Computed values

Within GGA-PBEsol, ZnInGaSe4 (space group I-4) (remark: without LO-TO splitting) is found to have an ω_max(Γ) of 257 1/cm.

SnSeTe (space group P-3m1) (+3% biaxial (0001) strain at constant perpendicular cell length) was studied in DFT-LDA (remark: doubtful: it relaxed to a cell whose proportions differ from the given one's by over 8%; without LO-TO splitting), where its ω_max(Γ) equals 194 1/cm.

Within r²SCAN, wurtzite cadmium oxide (remark: without LO-TO splitting) is found to have an ω_max(Γ) of 437 1/cm. In experiments on CdO (rocksalt, Fm-3m), the highest zone-centre phonon is 262 cm⁻¹ (infrared measurements).

ScTiP2 (space group R-3m) (pressure: 5 GPa) was studied in r²SCAN (remark: without LO-TO splitting), where its ω_max(Γ) equals 388 1/cm.

SiCl3 (space group R-3) (at 4 GPa) was studied in r2SCAN+D3(BJ) (remark: without LO-TO splitting), where its ω_max(Γ) equals 648 1/cm.

Nb2PdSi2 (space group Immm) (uniaxial [100] strain of -0.75%) was studied in GGA-PBEsol (remark: without LO-TO splitting), where its ω_max(Γ) equals 498 1/cm.

Within HSE, CdAs2PbO6 (space group R3) (remark: without LO-TO splitting) is found to have an ω_max(Γ) of 798 1/cm.

Within r²SCAN, Na2InRhCl6 (space group R3) (remark: without LO-TO splitting) is found to have an ω_max(Γ) of 257 1/cm.